HfGeSi2O8 in Pm
functional: SevenNet-0 (machine-learned potential)
remark: without LO-TO splitting
highest-frequency Γ mode without LO–TO splitting: 870 1/cm

CdHgS2 in P3m1
functional: optB88-vdW
remark: without LO-TO splitting
highest-frequency Γ mode without LO–TO splitting: 286 1/cm

GaAlSb2 in R3m, -2.25% uniaxial strain along [0001], other dimensions held
functional: DFT-PBEsol
remark: without LO-TO splitting
highest-frequency Γ mode without LO–TO splitting: 329 1/cm

2H-ZnS
functional: DFT-r2SCAN
remark: without LO-TO splitting
highest-frequency Γ mode without LO–TO splitting: 343 1/cm
measured: ZnS (F-43m): highest zone-centre phonon 278 cm⁻¹ (at 16 K, by Raman scattering)

W2MoGe2Si4 in Cm
functional: PET-OMAD-S (machine-learned potential)
remark: without LO-TO splitting
highest-frequency Γ mode without LO–TO splitting: 414 1/cm

MgZn3O4 in P3m1
functional: MACE-MPA-0 (machine-learned potential)
remark: without LO-TO splitting
highest-frequency Γ mode without LO–TO splitting: 544 1/cm

Sn3SeTe2 in P-3m1, at 4 GPa
functional: PET-OMAD-S (machine-learned potential)
remark: without LO-TO splitting
highest-frequency Γ mode without LO–TO splitting: 151 1/cm

VTi2GeSi5 in I4mm
functional: PET-OMat-S (machine-learned potential)
remark: without LO-TO splitting
highest-frequency Γ mode without LO–TO splitting: 320 1/cm

LaHF in F-43m, at 12 GPa
functional: MACE-MPA-0 (machine-learned potential)
remark: without LO-TO splitting
highest-frequency Γ mode without LO–TO splitting: 745 1/cm

NbN in Fm-3m
functional: DFT-PBEsol
remark: without LO-TO splitting
highest-frequency Γ mode without LO–TO splitting: 405 1/cm

Sr3Cd in Fm-3m
functional: PET-OMAD-S (machine-learned potential)
remark: without LO-TO splitting
highest-frequency Γ mode without LO–TO splitting: 118 1/cm

Na2AgI3 in P-3m1, -0.8% biaxial strain in the (0001) plane
functional: SevenNet-0 (machine-learned potential)
remark: without LO-TO splitting
highest-frequency Γ mode without LO–TO splitting: 158 1/cm